Calculated properties

- alpha-quartz GeO2 (space group P3221), +0.75% uniaxial strain along [1-100]: GGA-PBEsol lowest optical phonon at the zone centre (negative if imaginary) 114.8 cm⁻¹, mean electronic relative permittivity 3.167, long-wavelength refractive index (mean over directions) 1.780 [experiment: unstrained GeO2 (P42/mnm): electronic permittivity = 4.4 (along c); unstrained GeO2 (crystalline, 4-coordinated Ge, P3121): refractive index = 1.708 (at 589 nm, mean over crystal directions if anisotropic)]
- Cu3ZnSSe3 (space group Pm): GGA-PBE mean distance from the Cu site to its 4 nearest neighbours 2.370 Å
- YIn2Ga9N12 (space group P1): HSE06@PBE calculated smallest direct gap 2.276 eV
- GeSc2Se4 (space group I-4m2): B3PW91 calculated smallest direct gap 1.851 eV
- Li2Cu2NCl (space group Immm), +1.5% biaxial strain in the (010) plane: PBE0 calculated band gap 3.42 eV
- AuAl5S8 (space group F-43m): AM05 (remark: without LO-TO splitting) highest zone-center phonon 475 cm-1
- B1 AgCl, +0.75% uniaxial strain along [110]: GFN1-xTB (tight binding) volume 21.7 Å³/atom [experiment: unstrained AgCl (Fm-3m): volume = 21.33 Å³/atom (diffraction)]
- ScCuO2 (space group P3m1): SevenNet-l3i5 (machine-learned potential) formation energy -2.18 eV/atom
- α-Mg3Bi2 (space group P-3m1): PET-OMat-S (machine-learned potential) volume 28.7 Å³/atom
- NaLaTi2O6 (space group P4/mmm): GGA-PBEsol elastic constant C33 342.0 GPa, elastic constant C44 84.52 GPa, Poisson's ratio (Hill average) 0.280, longitudinal speed of sound in a polycrystal 7.991 km/s, transverse speed of sound in a polycrystal 4.418 km/s, elastic Debye temperature 648.3 K
- rock-salt NaH, +2% biaxial strain in the (001) plane: GGA-PBE calculated band gap 3.69 eV
- LaHg3 (space group Pm-3m): PET-OMAD-S (machine-learned potential) lowest optical phonon at the zone centre (negative if imaginary) 43.36 cm⁻¹
- In (space group Pm-3m): GGA-PBEsol (remark: doubtful) density 6.987 g/cm³ [experiment: In (face-centred tetragonal, I4/mmm): density = 7.3 g/cm³ (293 K)]
- Al7Te10 (space group R32), -0.5% biaxial strain in the (10-10) plane: PET-OMat-S (machine-learned potential) volume 33.9 Å³/atom
- ordered Si0.375Ge0.625 (space group P-43m): GGA-PBE formation energy 0.02 eV/atom
- bcc Fe, at 4 GPa: EAM (force field) volume 11.5 Å³/atom [experiment: Fe (Im-3m) at ambient pressure: volume = 11.64 Å³/atom (10 K, diffraction)]
- Sr2OBr2 (space group Cmmm): SevenNet-0+D3(BJ) (machine-learned potential) formation energy -2.49 eV/atom
- W (space group Im-3m): rev-vdW-DF2 volume 15.8 Å³/atom [experiment: volume = 15.85 Å³/atom (298 K, diffraction)]
- LaYAl2O6 (space group P4/mmm): r²SCAN electron effective mass 0.52 m_e
- Nb2W5 (space group C2/m): GGA-PBEsol volume 16.1 Å³/atom
- La5Si3 (space group I4/mcm): GGA-PBEsol calculated band gap 0.00 eV [experiment: band gap = 0 eV (a metal, no gap)]
- Ga6AlSb2As5 (space group Cm): PBEsol+D3(BJ) electron effective mass 0.03 m_e
- IrPdGe (space group P4/nmm): MACE-MPA-0 (machine-learned potential) formation energy -0.26 eV/atom
- Pd3AlPb2Br2 (space group Imm2): GGA-PBE (remark: doubtful: the k-mesh, or the interpolation on it, may be too coarse) density of states within about 0.2 eV of the Fermi level 0.352 states/eV per atom
- Sc2AlBiO6 (space group R3), R3 order with 88% unlike pairs: MACE-MPA-0+D3(BJ) (machine-learned potential) volume 11.9 Å³/atom
- ordered Ge0.125Si0.875 (space group Cmm2), at 4.5 GPa: GGA-PBE lowest optical phonon at the zone centre (negative if imaginary) 97.40 cm⁻¹
- ZrPtS2Se2, sheet, +3.2% biaxial strain in its plane: GGA-PBEsol hole mass (harmonic mean over directions) 0.686 m_e, energy relative to the unstrained cell 18.45 meV/atom, mean in-plane stress, positive in tension 2.467 N/m
- Cu2GaScSe4 (space group I-4): PET-OMat-S (machine-learned potential) volume 23.6 Å³/atom
- InGa2AlO6 (space group R3): r²SCAN electron effective mass 0.27 m_e
- NbIrCoNi (space group Pmmm): GGA-PBEsol magnetic moment 0.14 μB/atom
- CoPd (space group P-6m2): r²SCAN magnetic moment 1.15 μB/atom [experiment: CoPd (alloy, Fm-3m): saturation moment per atom = 1.165 μB (magnetic induction)]
- YSc2N3 (space group P4/mmm): GGA-PBEsol volume 12.3 Å³/atom